Crystal & Symmetry & System & Method & Remark & Computed bandgap energy [eV] & measured \\
\hline
O2Sn & P3_221 & - & DFT (LDA) & - & 1.20 & O2Sn (phase not stated): band gap 3.5 eV (approximate value, undoped n-type) \\
Mg14SbSn & Amm2 & -1.6% isotropic strain within the (001) plane & DFT (LDA) & - & 0.00 & - \\
B2Mo & P6_3/mmc & - & SCAN & - & 0.00 & B2Mo (phase not stated): band gap 0 eV (a metal, no gap) \\
Ag2CoBi & Fm-3m & - & DFT-r2SCAN & - & 0.00 & - \\
Al2Li3 & R-3m & +3.6% isotropic strain within the (11-20) plane & DFT-PBEsol & - & 0.00 & - \\
Cr2Tl & I4/mmm & -3% isotropic strain within the (001) plane & DFT (LDA) & - & 0.00 & - \\
β-LiAl & Fd-3m & +1% uniaxial strain along [001] & DFT-PBE & - & 0.00 & unstrained LiAl (NaTl type, Fd-3m): band gap 0 eV (metallic, no gap) \\
WMo3S6Se2 & Pmm2 & - & r2SCAN+D3(BJ) & - & 0.94 & - \\
ordered GaP0.25As0.75 & P-43m & - & DFT-PBEsol & - & 0.73 & GaP0.25As0.75 (alloy, F-43m): band gap 1.72 eV (film, photoluminescence) \\
NbO4Ru & Cmmm & sheared by +2.25% between the [100] and [010] axes & DFT-PBE & - & 0.00 & - \\
PtS2Se2Sn & P2/m & - & rev-vdW-DF2 & - & 0.23 & - \\
C3HfV2 & C2/m & - & DFT-PBE & - & 0.00 & - \\
Ti8O13 & R-3 & - & AM05 & doubtful: the gap is so narrow that the bands may be crossed or inverted & 0.12 & - \\
SiGeO4 & Cmmm & +1.5% uniaxial strain along [001] & HSE06@PBE & - & 4.46 & - \\
ordered Sc0.5Ga0.5N & R-3m & - & GW (G0W0@PBE) & - & 2.59 & - \\
LaNO2Zr & Pmma & - & DFT-PBEsol & - & 1.32 & LaNO2Zr (Pnma): band gap 2.8 eV \\
HfSSe & P3m1 & +1.5% isotropic strain within the (0001) plane & DFT (LDA) & - & 0.49 & - \\
rutile GeO2 & - & - & revPBE+D3(BJ) & - & 1.55 & band gap 4.68 eV (rutile) \\
NbSi4TiW2 & Pmm2 & - & BLYP & doubtful: it relaxed to a cell whose proportions differ from the given one's by over 8% & 0.00 & - \\
CsCu3S2 & P-3m1 & -4.5% uniaxial strain along [1-100] & DFT-HSE06 & - & 2.45 & - \\
Ge2SSe & P21/c & - & HSE06@PBE & - & 1.40 & Ge2SSe (alloy, Pnma): band gap 1.38 eV (polarised absorption and photoreflectance) \\
MoS4Zr & P-6m2 & - & DFT-PBEsol & - & 0.00 & - \\
In3SbTe6 & - & 2D sheet & DFT-HSE06 & - & 0.64 & - \\
rutile-type O2Zr & P4_2/mnm & keeping the SnO2 lattice & GW (G0W0@PBEsol) & - & 5.30 & unstrained O2Zr (P21/c): band gap 5.5 eV \\
RuIr3O8 & R-3 & - & SCAN & - & 0.00 & - \\
Br2Mg & P-3m1 & keeping the MgCl2 lattice & GW (G0W0@PBE) & - & 6.90 & - \\
Ag2Cu4Ni & I4mm & under biaxial strain of -4.5% in the (001) plane, other dimensions fixed & revTPSS & - & 0.00 & - \\
ordered Mg0.5Cd0.5Se & P3m1 & +1.5% isotropic strain within the (11-20) plane & DFT-HSE06 & - & 2.13 & - \\
NaAgTa2O6 & R3 & at 2 GPa & HSE06@PBE & - & 3.94 & - \\
InGaAl2P4 & Pm & +6.75% shear strain between [001] and [100] & PBE0@PBE & - & 2.65 & - \\
GeSiTaTi & Pmm2 & - & r2SCAN+rVV10 & - & 0.00 & - \\
Li2MoO6Sn & R-3 & -1.5% isotropic strain within the (0001) plane & DFT-HSE06 & - & 3.79 & - \\